Relaxed structures from a DFT study of interstitial Au in Dy2O3 (Ia-3)

They can include metastable forms and reference structures, such as a clean host or a free molecule. Learned potentials proposed many of the starting structures, and made any amorphous part.

A periodic cell (AuDy64O96, charge +1), relaxed in r2SCAN:
161
Lattice="-10.5989 -10.5989 0 -10.5989 0 -10.5989 0 -10.5989 -10.5989" pbc="T T T"
O -12.096 -11.963 -20.153
O -14.853 -14.394 -19.821
O -17.255 -16.946 -19.724
Dy -12.908 -10.6 -18.55
Dy -13.594 -15.89 -18.546
Dy -10.558 -8.001 -18.265
Dy -15.892 -13.239 -18.206
O -17.27 -14.832 -17.401
O -14.525 -11.636 -17.396
O -9.223 -9.601 -17.402
O -16.926 -19.72 -17.295
O -14.872 -17.387 -17.274
O -11.647 -12.091 -17.269
O -19.537 -17.407 -17.069
O -12.075 -9.217 -16.957
O -14.413 -14.525 -16.933
Dy -13.262 -18.189 -15.902
Dy -15.92 -15.891 -15.911
Dy -10.605 -15.887 -15.9
Dy -18.521 -13.54 -15.882
Dy -13.251 -12.904 -15.898
Dy -10.601 -10.607 -15.893
Dy -5.323 -10.579 -15.898
Dy -7.897 -8.394 -15.91
Dy -20.575 -16.232 -15.642
O -14.424 -19.798 -14.856
O -17.505 -17.245 -14.862
O -12.099 -14.519 -14.852
O -14.386 -9.218 -14.866
O -9.099 -11.963 -14.842
O -11.662 -17.384 -14.528
O -16.939 -14.389 -14.522
O -14.852 -12.078 -14.53
O -9.547 -9.091 -14.522
O -11.559 -6.821 -14.513
O -14.566 -16.93 -14.402
O -9.226 -14.846 -14.405
O -11.969 -11.641 -14.401
O -6.669 -9.559 -14.384
O -19.787 -14.777 -14.278
Dy -15.914 -18.536 -13.587
Dy -10.6 -13.25 -13.589
Dy -12.921 -15.891 -13.255
Dy -13.583 -10.596 -13.25
Dy -18.157 -15.869 -13.175
Dy -8.293 -10.615 -13.223
Dy -3.02 -10.554 -13.23
Dy -12.933 -5.33 -13.172
Dy -10.607 -18.531 -12.913
Dy -15.887 -13.223 -12.913
Dy -5.301 -13.243 -12.893
Dy -10.591 -7.995 -12.853
O -11.983 -20.133 -12.091
O -9.231 -16.93 -12.109
O -14.534 -14.84 -12.104
O -17.275 -11.629 -12.11
O -6.679 -11.649 -12.078
O -11.969 -9.586 -12.066
O -9.219 -6.348 -12.113
O -11.651 -14.398 -11.978
O -20.167 -12.068 -11.985
O -9.555 -12.105 -11.955
O -14.845 -9.091 -11.984
O -4.283 -9.084 -11.97
O -6.349 -6.786 -11.965
O -11.633 -3.8 -11.958
O -12.106 -17.26 -11.644
O -17.379 -14.492 -11.624
O -6.8 -14.524 -11.632
O -14.399 -11.956 -11.647
O -3.805 -11.962 -11.636
O -9.1 -9.247 -11.614
O -12.078 -6.688 -11.618
Dy -10.606 -21.187 -10.609
Dy -7.944 -18.204 -10.626
Dy -15.919 -15.885 -10.62
Dy -10.606 -15.898 -10.608
Dy -13.243 -13.574 -10.618
Dy -18.561 -12.882 -10.61
Dy -7.961 -12.917 -10.577
Dy -15.903 -10.58 -10.618
Dy -10.596 -10.635 -10.56
Dy -5.309 -10.602 -10.587
Dy -13.247 -8.3 -10.591
Dy -2.656 -8.292 -10.612
Dy -7.952 -7.61 -10.586
Dy -15.894 -5.298 -10.597
Dy -10.587 -5.285 -10.596
Dy -13.245 -2.984 -10.587
O -17.394 -9.218 -9.57
O -14.393 -6.669 -9.555
O -3.845 -6.682 -9.611
O -9.095 -3.914 -9.56
O -9.126 -14.527 -9.525
O -12.086 -12 -9.519
O -6.804 -9.225 -9.548
O -9.544 -17.401 -9.261
O -14.884 -14.385 -9.257
O -16.952 -12.08 -9.251
O -6.355 -12.091 -9.219
O -11.635 -9.106 -9.223
O -1.048 -9.106 -9.241
O -9.55 -6.787 -9.232
O -12.004 -14.864 -9.125
O -14.523 -9.552 -9.12
O -3.929 -9.547 -9.103
O -6.673 -6.337 -9.102
O -11.966 -4.25 -9.099
O -9.233 -1.036 -9.121
O -9.245 -11.689 -9.047
Dy -5.314 -7.956 -8.293
Dy -15.892 -7.947 -8.307
Dy -10.598 -2.641 -8.291
Dy -10.626 -13.309 -8.211
Dy -3.093 -5.294 -8.095
Dy -8.254 -15.902 -7.996
Dy -18.206 -10.604 -7.98
Dy -12.896 -10.574 -7.966
Dy -7.62 -10.594 -7.945
Dy -8.292 -5.287 -7.947
Dy -10.602 -7.926 -7.609
Dy -5.332 -2.619 -7.62
O -1.351 -6.38 -6.94
O -14.56 -11.575 -6.817
O -9.224 -9.522 -6.804
O -11.978 -6.33 -6.796
O -6.674 -4.245 -6.797
O -11.642 -12.057 -6.656
O -6.342 -9.093 -6.673
O -4.233 -6.779 -6.689
O -9.554 -3.789 -6.671
O -9.503 -14.54 -6.561
O -12.106 -9.202 -6.351
O -3.872 -3.837 -6.366
O -6.811 -1.364 -6.355
O -6.795 -11.952 -6.34
O -9.106 -6.653 -6.346
Au -1.744 -4.802 -5.695
Dy -13.326 -12.698 -5.298
Dy -5.294 -10.585 -5.306
Dy -10.593 -10.547 -5.306
Dy -7.943 -8.266 -5.307
Dy -2.642 -7.633 -5.302
Dy -5.299 -5.284 -5.299
Dy -7.951 -2.986 -5.295
O -9.12 -11.943 -4.261
O -6.783 -6.652 -4.265
O -1.782 -3.687 -4.019
O -9.542 -9.068 -3.932
O -6.334 -3.794 -3.924
O -4.308 -1.423 -3.9
O -11.986 -11.539 -3.809
O -6.665 -9.539 -3.812
O -3.909 -6.355 -3.799
Dy -10.626 -13.173 -2.973
Dy -5.299 -7.942 -2.997
Dy -8.288 -10.57 -2.661
Dy -7.605 -5.288 -2.653
O -3.926 -4.262 -1.476
O -6.339 -6.786 -1.388
O -9.11 -9.217 -1.056

A periodic cell (AuDy64O96, charge -3, atomic moments summing to 1.2 μB), relaxed in r2SCAN:
161
Lattice="-10.5989 -10.5989 0 -10.5989 0 -10.5989 0 -10.5989 -10.5989" pbc="T T T"
O -12.121 -11.969 -20.133
O -14.786 -14.403 -19.783
O -17.273 -17.035 -19.656
Dy -13.569 -15.927 -18.508
Dy -12.889 -10.606 -18.502
Dy -15.939 -13.363 -18.19
Dy -10.567 -7.953 -18.187
O -14.501 -11.666 -17.374
O -9.218 -9.554 -17.364
O -17.263 -14.967 -17.261
O -16.932 -19.715 -17.248
O -14.82 -17.429 -17.227
O -11.635 -12.085 -17.233
O -19.684 -17.275 -16.923
O -14.378 -14.562 -16.9
O -12.07 -9.24 -16.906
Dy -13.224 -18.23 -15.864
Dy -18.543 -13.665 -15.862
Dy -13.222 -12.927 -15.875
Dy -15.842 -10.632 -15.864
Dy -10.552 -10.613 -15.857
Dy -7.932 -8.298 -15.875
Dy -10.6 -5.319 -15.914
Dy -15.86 -15.948 -15.842
O -14.402 -19.845 -14.846
O -17.36 -17.31 -14.832
O -12.071 -14.533 -14.82
O -9.063 -11.959 -14.768
O -14.37 -9.247 -14.822
O -11.669 -6.803 -14.554
O -11.621 -17.4 -14.503
O -16.899 -14.42 -14.53
O -14.799 -12.105 -14.502
O -9.542 -9.104 -14.518
O -19.846 -14.861 -14.427
O -9.221 -14.86 -14.367
O -11.932 -11.655 -14.363
O -6.651 -9.573 -14.381
O -14.508 -17 -14.33
Dy -15.92 -18.578 -13.478
Dy -10.553 -13.238 -13.52
Dy -18.192 -15.871 -13.301
Dy -2.955 -10.612 -13.286
Dy -12.944 -5.31 -13.257
Dy -12.916 -15.897 -13.215
Dy -13.546 -10.607 -13.204
Dy -8.216 -10.591 -13.152
Dy -10.593 -18.572 -12.885
Dy -5.276 -13.323 -12.933
Dy -15.882 -13.247 -12.9
Dy -10.657 -7.957 -12.935
O -9.343 -6.234 -12.186
O -11.947 -20.178 -12.084
O -9.231 -16.982 -12.084
O -14.53 -14.822 -12.051
O -6.575 -11.775 -12.078
O -17.242 -11.643 -12.052
O -11.62 -14.423 -11.957
O -20.168 -12.116 -11.966
O -11.951 -9.578 -12.033
O -4.162 -9.161 -11.951
O -14.805 -9.087 -11.957
O -6.367 -6.657 -11.977
O -11.709 -3.798 -11.999
O -9.496 -12.069 -11.882
O -17.431 -14.478 -11.815
O -6.811 -14.565 -11.682
O -3.684 -12.055 -11.746
O -9.186 -9.115 -11.733
O -12.156 -6.684 -11.676
O -12.114 -17.293 -11.641
O -14.379 -11.957 -11.626
Dy -8.108 -7.286 -10.701
Dy -7.942 -18.232 -10.574
Dy -10.603 -15.932 -10.586
Dy -13.211 -13.575 -10.593
Dy -5.036 -10.793 -10.589
Dy -15.884 -10.571 -10.588
Dy -13.237 -8.288 -10.562
Dy -2.65 -8.276 -10.569
Dy -10.713 -5.252 -10.595
Dy -13.244 -3.029 -10.584
Dy -10.574 -0.042 -10.591
Dy -5.376 -15.847 -10.487
Dy -7.835 -12.984 -10.459
Dy -10.492 -10.555 -10.487
Dy -18.417 -13.018 -10.444
Dy -5.449 -5.126 -10.433
Au -7.418 -9.642 -10.056
O -9.192 -14.56 -9.601
O -9.329 -3.86 -9.645
O -12.051 -11.957 -9.533
O -17.378 -9.204 -9.542
O -14.402 -6.668 -9.504
O -3.861 -6.678 -9.52
O -9.542 -17.412 -9.212
O -14.665 -14.367 -9.187
O -16.852 -11.896 -9.167
O -11.636 -9.086 -9.184
O -1.04 -9.105 -9.206
O -9.653 -6.635 -9.216
O -11.96 -14.922 -9.099
O -6.253 -12.018 -9.13
O -3.921 -9.571 -9.077
O -14.5 -9.542 -9.085
O -6.742 -6.567 -9.082
O -12.016 -4.248 -9.07
O -6.746 -3.881 -9.146
O -9.213 -1.044 -9.059
O -9.211 -11.8 -8.958
Dy -10.631 -13.314 -8.271
Dy -15.876 -7.967 -8.259
Dy -5.32 -7.992 -8.264
Dy -10.615 -2.643 -8.282
Dy -8.2 -5.136 -8.052
Dy -8.228 -15.841 -8.002
Dy -2.991 -5.327 -7.957
Dy -18.182 -10.587 -7.937
Dy -12.906 -10.614 -7.925
Dy -7.725 -10.81 -7.65
Dy -5.447 -2.792 -7.707
Dy -10.509 -7.942 -7.609
O -14.525 -11.655 -6.798
O -11.938 -6.365 -6.774
O -1.373 -6.375 -6.797
O -9.542 -14.425 -6.675
O -9.245 -9.601 -6.669
O -6.366 -9.198 -6.657
O -4.281 -6.867 -6.667
O -9.547 -3.775 -6.666
O -11.651 -12.118 -6.648
O -6.725 -4.352 -6.567
O -12.08 -9.237 -6.317
O -9.073 -6.693 -6.305
O -3.836 -3.988 -6.339
O -6.823 -1.405 -6.334
O -6.706 -12.089 -6.189
Dy -13.291 -12.947 -5.338
Dy -7.946 -8.306 -5.258
Dy -2.652 -7.633 -5.299
Dy -10.559 -5.316 -5.299
Dy -5.308 -5.342 -5.265
Dy -5.292 -0.042 -5.314
Dy -10.632 -10.616 -5.247
Dy -7.937 -3.012 -5.244
O -9.097 -11.995 -4.251
O -1.512 -3.954 -4.272
O -6.784 -6.723 -4.199
O -9.546 -9.13 -3.877
O -6.33 -3.858 -3.887
O -4.255 -1.526 -3.948
O -11.975 -11.689 -3.8
O -6.646 -9.59 -3.769
O -3.925 -6.394 -3.784
Dy -10.601 -13.266 -2.978
Dy -5.291 -7.97 -2.945
Dy -8.279 -10.655 -2.602
Dy -7.609 -5.337 -2.621
O -3.946 -4.308 -1.446
O -6.346 -6.815 -1.329
O -9.091 -9.258 -1.015

A periodic cell (AuDy64O96, charge -2, atomic moments summing to 0.6 μB), relaxed in r2SCAN:
161
Lattice="-10.5989 -10.5989 0 -10.5989 0 -10.5989 0 -10.5989 -10.5989" pbc="T T T"
O -12.124 -11.974 -20.135
O -14.859 -14.424 -19.797
O -17.255 -16.956 -19.67
Dy -13.574 -15.929 -18.508
Dy -12.88 -10.607 -18.506
Dy -10.583 -7.974 -18.183
Dy -15.854 -13.299 -18.141
O -17.249 -14.904 -17.374
O -14.49 -11.663 -17.363
O -9.217 -9.556 -17.36
O -16.928 -19.708 -17.251
O -14.823 -17.422 -17.237
O -11.63 -12.085 -17.233
O -19.695 -17.287 -16.916
O -14.359 -14.556 -16.897
O -12.072 -9.244 -16.905
Dy -13.224 -18.225 -15.863
Dy -15.866 -15.945 -15.864
Dy -18.544 -13.646 -15.87
Dy -13.2 -12.921 -15.857
Dy -15.846 -10.615 -15.851
Dy -10.549 -10.616 -15.858
Dy -7.927 -8.309 -15.872
Dy -10.611 -5.314 -15.897
O -17.362 -17.299 -14.853
O -14.399 -19.839 -14.839
O -12.061 -14.531 -14.807
O -9.061 -11.957 -14.77
O -14.364 -9.247 -14.822
O -16.902 -14.417 -14.561
O -11.663 -6.807 -14.552
O -11.626 -17.399 -14.496
O -14.796 -12.103 -14.504
O -9.538 -9.105 -14.514
O -19.84 -14.855 -14.43
O -9.213 -14.86 -14.359
O -11.93 -11.654 -14.362
O -6.647 -9.563 -14.385
O -14.515 -16.976 -14.347
Dy -15.913 -18.573 -13.483
Dy -10.554 -13.239 -13.532
Dy -18.189 -15.866 -13.305
Dy -2.957 -10.611 -13.281
Dy -12.925 -5.312 -13.265
Dy -12.911 -15.897 -13.207
Dy -13.544 -10.609 -13.201
Dy -8.219 -10.571 -13.171
Dy -10.589 -18.57 -12.88
Dy -5.271 -13.319 -12.931
Dy -15.879 -13.246 -12.904
Dy -10.651 -7.954 -12.931
O -9.337 -6.228 -12.182
O -11.949 -20.173 -12.082
O -9.217 -16.976 -12.077
O -14.522 -14.819 -12.05
O -6.591 -11.783 -12.099
O -17.237 -11.641 -12.053
O -20.16 -12.113 -11.965
O -11.943 -9.58 -12.035
O -14.8 -9.087 -11.96
O -6.365 -6.66 -11.984
O -11.711 -3.791 -11.993
O -11.596 -14.421 -11.948
O -9.496 -12.06 -11.892
O -4.177 -9.174 -11.943
O -17.425 -14.476 -11.824
O -3.696 -12.059 -11.737
O -9.178 -9.11 -11.725
O -12.152 -6.686 -11.675
O -12.094 -17.283 -11.618
O -6.787 -14.581 -11.601
O -14.378 -11.958 -11.624
Dy -8.103 -7.282 -10.7
Dy -7.938 -18.223 -10.573
Dy -10.577 -15.922 -10.579
Dy -13.202 -13.572 -10.592
Dy -5.052 -10.81 -10.578
Dy -15.882 -10.571 -10.588
Dy -13.222 -8.304 -10.565
Dy -2.654 -8.279 -10.571
Dy -15.889 -5.331 -10.567
Dy -10.712 -5.25 -10.592
Dy -13.251 -3.031 -10.58
Dy -10.57 -0.044 -10.592
Dy -7.9 -12.941 -10.544
Dy -10.503 -10.543 -10.485
Dy -18.415 -13.02 -10.445
Dy -5.444 -5.126 -10.436
Au -7.426 -9.662 -10.078
O -9.33 -3.861 -9.641
O -9.076 -14.581 -9.546
O -12.044 -11.958 -9.529
O -17.372 -9.182 -9.534
O -14.38 -6.682 -9.516
O -3.855 -6.682 -9.517
O -9.539 -17.427 -9.2
O -14.653 -14.369 -9.188
O -16.853 -11.894 -9.167
O -11.629 -9.09 -9.182
O -1.049 -9.112 -9.204
O -9.653 -6.637 -9.217
O -11.928 -14.916 -9.094
O -6.297 -12.159 -9.148
O -3.934 -9.592 -9.075
O -14.5 -9.536 -9.079
O -6.739 -6.573 -9.083
O -12.035 -4.243 -9.073
O -6.739 -3.882 -9.15
O -9.213 -1.045 -9.057
O -9.217 -11.8 -8.971
Dy -10.621 -13.31 -8.255
Dy -15.878 -7.962 -8.264
Dy -5.315 -7.989 -8.262
Dy -10.612 -2.645 -8.281
Dy -8.194 -5.135 -8.055
Dy -2.982 -5.325 -7.957
Dy -8.275 -15.926 -7.93
Dy -18.18 -10.587 -7.937
Dy -12.906 -10.616 -7.922
Dy -7.73 -10.806 -7.663
Dy -5.44 -2.792 -7.71
Dy -10.511 -7.938 -7.607
O -14.522 -11.657 -6.796
O -11.942 -6.358 -6.773
O -1.368 -6.376 -6.794
O -9.539 -14.437 -6.663
O -9.243 -9.607 -6.676
O -6.367 -9.199 -6.666
O -4.279 -6.863 -6.667
O -9.544 -3.776 -6.662
O -11.642 -12.12 -6.646
O -6.721 -4.347 -6.566
O -12.082 -9.233 -6.318
O -9.076 -6.694 -6.307
O -3.83 -3.989 -6.337
O -6.817 -1.402 -6.332
O -6.697 -12.071 -6.197
Dy -13.289 -12.946 -5.336
Dy -7.946 -8.302 -5.262
Dy -2.651 -7.632 -5.3
Dy -10.553 -5.319 -5.297
Dy -5.304 -5.339 -5.266
Dy -5.285 -0.041 -5.316
Dy -10.634 -10.608 -5.243
Dy -7.932 -3.01 -5.244
O -9.091 -11.991 -4.256
O -1.506 -3.951 -4.271
O -6.786 -6.718 -4.194
O -9.542 -9.125 -3.877
O -6.333 -3.86 -3.867
O -4.255 -1.526 -3.943
O -11.974 -11.688 -3.796
O -6.645 -9.59 -3.775
O -3.918 -6.393 -3.784
Dy -10.595 -13.262 -2.974
Dy -5.283 -7.978 -2.961
Dy -8.276 -10.652 -2.6
Dy -7.598 -5.333 -2.614
O -3.931 -4.317 -1.465
O -6.328 -6.831 -1.34
O -9.085 -9.25 -1.01

A periodic cell (AuDy64O96, atomic moments summing to 0.9 μB), relaxed in r2SCAN:
161
Lattice="-10.5989 -10.5989 0 -10.5989 0 -10.5989 0 -10.5989 -10.5989" pbc="T T T"
Dy -21.122 -21.122 -21.122
O -12.054 -11.941 -20.151
O -17.276 -16.853 -19.783
O -14.835 -14.381 -19.832
Au -18.951 -18.952 -18.952
Dy -13.597 -15.9 -18.56
Dy -12.93 -10.619 -18.543
Dy -15.921 -13.263 -18.214
Dy -10.815 -7.899 -18.118
O -17.302 -14.864 -17.403
O -14.55 -11.663 -17.404
O -16.854 -19.784 -17.277
O -14.865 -17.404 -17.302
O -11.673 -12.111 -17.262
O -9.213 -9.765 -17.234
O -14.427 -14.544 -16.953
O -19.784 -17.277 -16.854
O -12.152 -9.234 -16.903
Dy -13.263 -18.214 -15.921
Dy -15.926 -15.926 -15.926
Dy -18.56 -13.597 -15.9
Dy -13.275 -12.934 -15.906
Dy -7.958 -8.344 -15.89
Dy -10.64 -10.627 -15.847
O -17.404 -17.302 -14.864
O -12.105 -14.546 -14.876
O -14.42 -9.236 -14.863
O -14.381 -19.832 -14.835
O -9.115 -11.993 -14.839
O -11.663 -17.404 -14.55
O -16.953 -14.427 -14.544
O -14.876 -12.105 -14.546
O -9.562 -9.111 -14.497
O -11.663 -6.792 -14.506
O -14.545 -16.953 -14.427
O -9.236 -14.863 -14.42
O -19.833 -14.835 -14.381
O -12.002 -11.695 -14.381
O -6.67 -9.573 -14.405
Dy -15.9 -18.56 -13.597
Dy -10.613 -13.265 -13.595
Dy -18.214 -15.921 -13.263
Dy -12.934 -15.906 -13.275
Dy -13.595 -10.613 -13.265
Dy -8.297 -10.61 -13.245
Dy -2.96 -10.592 -13.223
Dy -12.905 -5.284 -13.226
Dy -10.619 -18.543 -12.93
Dy -15.906 -13.275 -12.934
Dy -5.284 -13.226 -12.905
Dy -10.602 -7.948 -12.901
O -9.234 -16.903 -12.152
O -11.941 -20.15 -12.054
O -14.546 -14.876 -12.105
O -17.262 -11.673 -12.112
O -6.668 -11.632 -12.097
O -11.975 -9.56 -12.109
O -9.231 -6.348 -12.094
O -11.695 -14.381 -12.002
O -9.56 -12.109 -11.975
O -14.839 -9.115 -11.993
O -4.245 -9.096 -11.969
O -6.35 -6.813 -11.979
O -11.628 -3.796 -11.952
O -20.151 -12.054 -11.941
O -12.112 -17.262 -11.673
O -17.404 -14.55 -11.663
O -6.792 -14.506 -11.663
O -14.381 -12.002 -11.695
O -3.797 -11.952 -11.628
O -9.108 -9.237 -11.637
O -12.097 -6.667 -11.633
Dy -7.899 -18.118 -10.815
Dy -10.627 -15.847 -10.64
Dy -13.265 -13.595 -10.613
Dy -18.543 -12.93 -10.619
Dy -7.949 -12.901 -10.602
Dy -15.847 -10.64 -10.627
Dy -10.608 -10.608 -10.608
Dy -5.303 -10.59 -10.598
Dy -13.245 -8.297 -10.61
Dy -2.652 -8.285 -10.597
Dy -7.957 -7.615 -10.602
Dy -10.598 -5.303 -10.59
Dy -5.311 -5.316 -10.612
Dy -13.223 -2.96 -10.592
O -17.233 -9.211 -9.767
O -9.111 -14.497 -9.562
O -12.11 -11.975 -9.56
O -6.803 -9.227 -9.554
O -14.405 -6.67 -9.574
O -3.809 -6.677 -9.551
O -9.099 -3.94 -9.558
O -9.764 -17.234 -9.213
O -14.863 -14.42 -9.236
O -16.904 -12.151 -9.234
O -6.348 -12.093 -9.23
O -11.637 -9.107 -9.237
O -1.097 -9.083 -9.177
O -9.554 -6.802 -9.227
O -11.993 -14.839 -9.115
O -9.238 -11.637 -9.108
O -14.497 -9.562 -9.111
O -3.941 -9.559 -9.098
O -6.676 -6.351 -9.11
O -11.969 -4.245 -9.096
O -9.177 -1.097 -9.083
Dy -10.609 -13.245 -8.297
Dy -15.891 -7.958 -8.345
Dy -5.309 -7.954 -8.29
Dy -10.597 -2.652 -8.285
Dy -8.344 -15.891 -7.958
Dy -7.615 -10.601 -7.956
Dy -8.29 -5.308 -7.954
Dy -3.011 -5.292 -7.961
Dy -18.119 -10.816 -7.898
Dy -12.901 -10.601 -7.949
Dy -10.602 -7.956 -7.615
Dy -5.256 -2.696 -7.588
O -14.506 -11.663 -6.792
O -9.227 -9.554 -6.802
O -11.979 -6.35 -6.814
O -6.667 -4.277 -6.796
O -9.574 -14.405 -6.67
O -11.633 -12.096 -6.667
O -6.351 -9.11 -6.676
O -4.278 -6.796 -6.666
O -1.45 -6.282 -6.73
O -9.551 -3.809 -6.677
O -6.813 -11.979 -6.35
O -9.11 -6.676 -6.351
O -12.094 -9.23 -6.348
O -3.79 -3.932 -6.336
O -6.729 -1.45 -6.282
Dy -13.226 -12.905 -5.285
Dy -10.59 -10.598 -5.303
Dy -5.316 -10.612 -5.31
Dy -7.954 -8.29 -5.308
Dy -2.696 -7.588 -5.256
Dy -10.612 -5.311 -5.316
Dy -5.3 -5.3 -5.3
Dy -0.016 -5.276 -5.259
Dy -7.961 -3.011 -5.291
Dy -5.259 -0.016 -5.276
O -6.796 -6.666 -4.277
O -9.096 -11.969 -4.245
O -1.5 -3.905 -4.211
O -9.559 -9.098 -3.94
O -6.336 -3.789 -3.932
O -4.211 -1.5 -3.905
O -11.952 -11.628 -3.796
O -6.678 -9.551 -3.809
O -3.932 -6.336 -3.79
Dy -10.592 -13.223 -2.96
Dy -5.291 -7.961 -3.011
Dy -8.285 -10.597 -2.652
Dy -7.588 -5.256 -2.696
O -6.282 -6.729 -1.45
O -3.905 -4.211 -1.5
O -9.083 -9.177 -1.097
Dy -5.276 -5.258 -0.016

A periodic cell (AuDy64O96, charge +2, atomic moments summing to 0.9 μB), relaxed in r2SCAN:
161
Lattice="-10.5989 -10.5989 0 -10.5989 0 -10.5989 0 -10.5989 -10.5989" pbc="T T T"
O -12.008 -11.895 -20.255
O -14.76 -14.343 -19.777
O -17.253 -16.91 -19.704
Dy -12.859 -10.429 -18.623
Dy -13.638 -16.068 -18.473
Au -13.249 -13.248 -18.548
Dy -16.092 -13.292 -18.156
Dy -10.573 -7.925 -18.199
O -14.5 -11.752 -17.451
O -17.329 -14.9 -17.353
O -9.244 -9.587 -17.392
O -16.957 -19.695 -17.266
O -11.737 -12.154 -17.319
O -14.867 -17.451 -17.244
O -12.087 -9.222 -16.952
O -19.705 -17.287 -16.936
O -14.49 -14.602 -16.841
Dy -13.248 -18.239 -15.858
Dy -18.585 -13.612 -15.863
Dy -10.599 -10.594 -15.876
Dy -7.963 -8.314 -15.887
Dy -15.952 -15.958 -15.847
Dy -13.298 -12.954 -15.715
O -9.12 -11.975 -14.862
O -14.399 -9.233 -14.871
O -14.416 -19.833 -14.842
O -17.44 -17.305 -14.811
O -12.095 -14.538 -14.827
O -11.638 -17.384 -14.539
O -16.957 -14.423 -14.509
O -14.891 -12.077 -14.509
O -9.597 -9.134 -14.532
O -11.644 -6.803 -14.519
O -14.544 -16.975 -14.374
O -19.832 -14.86 -14.391
O -9.226 -14.855 -14.413
O -11.986 -11.662 -14.398
O -6.689 -9.573 -14.403
Dy -15.925 -18.573 -13.566
Dy -10.584 -13.263 -13.572
Dy -2.982 -10.585 -13.264
Dy -12.898 -5.318 -13.27
Dy -18.22 -15.906 -13.225
Dy -12.916 -15.912 -13.233
Dy -13.599 -10.58 -13.227
Dy -8.298 -10.608 -13.242
Dy -10.573 -18.523 -12.931
Dy -15.909 -13.26 -12.893
Dy -5.314 -13.234 -12.925
Dy -10.607 -7.956 -12.898
O -11.953 -20.121 -12.123
O -9.209 -16.924 -12.094
O -14.529 -14.854 -12.097
O -17.264 -11.637 -12.106
O -6.672 -11.642 -12.084
O -11.977 -9.549 -12.092
O -9.25 -6.334 -12.063
O -11.645 -14.407 -11.968
O -20.139 -12.074 -11.988
O -9.557 -12.099 -11.97
O -14.853 -9.095 -11.978
O -4.26 -9.113 -11.958
O -6.362 -6.803 -11.954
O -11.606 -3.821 -11.988
O -12.081 -17.263 -11.655
O -3.804 -11.959 -11.67
O -9.107 -9.225 -11.65
O -17.393 -14.526 -11.64
O -6.778 -14.522 -11.635
O -14.402 -11.968 -11.649
O -12.098 -6.664 -11.626
Dy -13.199 -2.944 -10.783
Dy -7.935 -18.183 -10.61
Dy -10.598 -15.891 -10.599
Dy -13.248 -13.589 -10.597
Dy -18.511 -12.885 -10.634
Dy -7.964 -12.911 -10.599
Dy -15.891 -10.597 -10.602
Dy -10.604 -10.603 -10.591
Dy -5.304 -10.605 -10.594
Dy -13.249 -8.3 -10.595
Dy -2.65 -8.258 -10.64
Dy -7.952 -7.619 -10.589
Dy -10.583 -5.327 -10.607
Dy -5.299 -5.3 -10.595
O -12.099 -11.968 -9.551
O -17.391 -9.21 -9.562
O -6.793 -9.24 -9.552
O -3.805 -6.669 -9.563
O -9.089 -3.923 -9.57
O -9.102 -14.525 -9.547
O -14.41 -6.676 -9.545
O -1.031 -9.046 -9.253
O -9.54 -17.401 -9.232
O -14.852 -14.406 -9.229
O -16.928 -12.087 -9.235
O -6.361 -12.123 -9.21
O -11.645 -9.099 -9.224
O -9.563 -6.786 -9.218
O -11.969 -14.854 -9.103
O -9.231 -11.641 -9.105
O -14.53 -9.55 -9.105
O -3.92 -9.538 -9.101
O -6.676 -6.351 -9.097
O -9.168 -0.998 -9.145
O -11.997 -4.146 -9.046
Dy -10.606 -13.247 -8.286
Dy -15.924 -7.973 -8.298
Dy -5.301 -7.935 -8.295
Dy -10.405 -2.606 -8.341
Dy -7.625 -10.589 -7.953
Dy -2.987 -5.297 -7.954
Dy -8.318 -15.911 -7.949
Dy -18.179 -10.586 -7.949
Dy -12.911 -10.601 -7.944
Dy -8.273 -5.309 -7.945
Dy -10.598 -7.963 -7.604
Dy -5.292 -2.651 -7.612
O -14.528 -11.643 -6.795
O -9.222 -9.547 -6.801
O -11.978 -6.36 -6.797
O -1.368 -6.348 -6.794
O -6.667 -4.257 -6.794
O -9.569 -14.41 -6.663
O -11.644 -12.091 -6.67
O -6.335 -9.112 -6.68
O -4.253 -6.799 -6.674
O -9.537 -3.775 -6.688
O -6.796 -1.373 -6.351
O -6.809 -11.976 -6.328
O -12.093 -9.229 -6.335
O -9.105 -6.658 -6.346
O -3.799 -3.93 -6.347
Dy -13.249 -12.908 -5.301
Dy -10.599 -10.598 -5.304
Dy -5.315 -10.572 -5.292
Dy -7.947 -8.279 -5.309
Dy -2.649 -7.599 -5.303
Dy -10.595 -5.293 -5.305
Dy -5.294 -5.295 -5.307
Dy -0.008 -5.301 -5.297
Dy -7.934 -2.987 -5.299
Dy -5.301 -0.007 -5.299
O -9.104 -11.971 -4.259
O -6.791 -6.673 -4.248
O -1.496 -3.93 -4.25
O -9.536 -9.095 -3.945
O -6.341 -3.799 -3.928
O -4.253 -1.492 -3.931
O -11.968 -11.643 -3.801
O -6.648 -9.564 -3.835
O -3.921 -6.349 -3.806
Dy -10.588 -13.237 -3.005
Dy -5.292 -7.941 -3.001
Dy -8.277 -10.591 -2.674
Dy -7.6 -5.29 -2.657
O -3.913 -4.236 -1.5
O -6.301 -6.764 -1.367
O -9.057 -9.192 -1.087
Dy -10.545 -10.539 -0.052
Dy -5.299 -5.304 -0.022
